DFT results

hybrid DFT (HSE06) run on (010) Cd5Se3Te2 surface in R3m, rhombohedral, 4.4 Å thick finished: calculated lowest direct bandgap = 2.731 eV; vs observed: CdSe0.6Te0.4 (hexagonal, P63mc): band gap = 1.55 eV (film, optical absorption)
DFT (PBEsol) run on cobalt diselenide, (100) slab, ~9 Å thick finished: a-axis length = 3.524 Å, unit cell dimension b = 4.777 Å, nearest-neighbor distance averaged over all atoms = 2.283 Å, distance between the outermost atomic planes = 7.454 Å